Calculated properties

Compound, Space group, System, experiment, Functional, Result
cubic GeSe, -, external pressure of 4 GPa, "GeSe (Pnma) at ambient pressure: band gap = 1.0 eV (single crystal, optical absorption)", GGA-PBEsol, calculated band gap Eg 0.00 eV
HfZrTi2N4, "Cm, No. 8", -, -, GGA-PBEsol, atomic volume 10.5 Å³ per atom